DFT results

CuCdSnO3 (space group P4mm, tetragonal)
functional: r2SCAN+D3(BJ)
D(E) averaged from about 0.4 eV below to about 0.4 eV above EF: 0.227 states/eV per atom

shandite Co3Sn2S2, AFM stacking of FM (0001) layers
functional: DFT (PBE)
D(E) averaged from about 0.4 eV below to about 0.4 eV above EF: 0.592 states/eV per atom
highest spin magnetic moment among all atomic sites: 0.275 Bohr magnetons
ΔE vs. the FM-initialized calculation: 11.12 meV per Co atom
experiment: Co3Sn2S2 (rhombohedral shandite, R-3m): ordered moment 0.3 μB (for Co, earlier transport measurements as cited)

MnFePtNi (space group Pmmm, orthorhombic)
functional: DFT (PBEsol)
D(E) averaged from about 0.4 eV below to about 0.4 eV above EF: 0.914 states/eV per atom
highest spin magnetic moment among all atomic sites: 3.096 Bohr magnetons

Au2Ni2Pd2InGe (space group P3m1), at 1.5 GPa
functional: LAK
remark: doubtful
D(E) averaged from about 0.4 eV below to about 0.4 eV above EF: 0.681 states/eV per atom

Fe6CuSn4 (space group R-3m, rhombohedral), pressurized to 10 GPa
functional: DFT (PBEsol)
D(E) averaged from about 0.4 eV below to about 0.4 eV above EF: 0.670 states/eV per atom
near-EF spin polarization: -30.83 %
highest spin magnetic moment among all atomic sites: 2.027 Bohr magnetons

In2NAs (space group Cm, monoclinic)
functional: DFT (r2SCAN)
D(E) averaged from about 0.4 eV below to about 0.4 eV above EF: 0.088 states/eV per atom

V2WMoS8 (space group P3m1, trigonal)
functional: DFT (LDA)
D(E) averaged from about 0.4 eV below to about 0.4 eV above EF: 0.391 states/eV per atom
highest spin magnetic moment among all atomic sites: 0.001 Bohr magnetons

MnWP2 (space group P-6m2, hexagonal), pressurized to 3 GPa
functional: SCAN
D(E) averaged from about 0.4 eV below to about 0.4 eV above EF: 0.386 states/eV per atom
highest spin magnetic moment among all atomic sites: 2.228 Bohr magnetons